First-principles data

## NaTlTeCl<sub>6</sub> (P-31c)
r2SCAN+rVV10 results
average electron effective mass: 1.70 m0

## Ba2PrInSe5 (Cmc21)
r2SCAN+rVV10 results
average electron effective mass: 0.26 m0

## Li<sub>2</sub>ScNpCl<sub>8</sub> (lithium scandium neptunium chloride) (P2/m)
r2SCAN+rVV10 results
average electron effective mass: 1.80 m0

## Na<sub>3</sub>CuSe<sub>2</sub> (sodium copper selenide) (R-3c)
r2SCAN+rVV10 results
average electron effective mass: 0.34 m0

## CsSrDyCl<sub>6</sub> (cesium strontium dysprosium chloride) (P312)
r2SCAN+rVV10 results
average electron effective mass: 4.30 m0

## C<sub>13</sub>H<sub>19</sub>NO<sub>7</sub> (P2<sub>1</sub>)
r2SCAN+rVV10 results
average electron effective mass: 8.40 m0

## chalcopyrite cadmium germanium arsenide
r2SCAN+rVV10 results
average electron effective mass: 0.03 m0
measured: electron mass = 0.02 m_e

## K<sub>2</sub>(NH<sub>3</sub>)H<sub>2</sub> (Cm)
r2SCAN+rVV10 results
average electron effective mass: 1.30 m0

## Ba3Dy2O5Cl2 (I4/mmm)
DFT (r2SCAN) results
average electron effective mass: 0.65 m0

## Cu<sub>2</sub>MnGeS<sub>4</sub> (Pmn2<sub>1</sub>)
DFT (r2SCAN) results
average electron effective mass: 0.76 m0

## Nb<sub>4</sub>Ir<sub>5</sub>Sb<sub>5</sub> (niobium iridium antimonide) (I-4)
DFT (r2SCAN) results
average electron effective mass: 0.61 m0

## CsK<sub>2</sub>Ca<sub>2</sub>Cl<sub>7</sub> (cesium potassium calcium chloride) (I4/mmm)
r2SCAN+rVV10 results
average electron effective mass: 0.48 m0

## LiMnCrO4 (Imma)
r2SCAN+U results
average electron effective mass: 1.80 m0

## NaIrF6 (C2/m)
DFT (r2SCAN) results
average electron effective mass: 38.00 m0

## RbGaSiO<sub>4</sub> (P31c)
DFT (r2SCAN) results
average electron effective mass: 0.47 m0

## ScVF<sub>6</sub> (scandium vanadium fluoride) (Fm-3m)
r2SCAN+U results
average electron effective mass: 12.00 m0